Computed values

formula  space group  case  functional  remark  result  lab value
MnSe2  P63/mmc  -  HSE06  not the ground state  degree of spin polarisation around EF 99.61 %; maximum site-projected spin moment 3.917 μB  MnSe2 (cubic, Pa-3): ordered moment = 5 μB (for Mn, 4.2 K)
Pd2LaSrSb2  P-3m1, trigonal  -  PET-OMat-S (machine-learned potential)  -  lowest optical phonon frequency at Γ (imaginary shown as negative) 46.38 cm^-1  -
wolframite-type MgWO4  P2/c  -  HSE06  -  computed minimum direct energy gap 5.040 eV  band gap = 4.95 eV (77 K, excitation threshold of thermally stimulated luminescence)
ZnNb4C2P  P-6m2, hexagonal  -  r2SCAN+SOC  -  computed VBM–CBM gap 0.00 eV  -
RbAg2AuS2  C2/m  +1.6% biaxial strain in the (010) plane, other dimensions held  LDA  -  computed minimum direct energy gap 1.908 eV  -
Y3PdAg2  P4/mmm  at 0.5 GPa  PBEsol  -  volume 22.1 Å3/atom  -
Ir2MnAl  P4/mmm  -  r2SCAN  -  lowest optical phonon frequency at Γ (imaginary shown as negative) 114.5 cm^-1  -
IrTi  Pm-3m, cubic  -  HISS  doubtful  ⟨vF⟩ 3.176 10⁵ m/s  -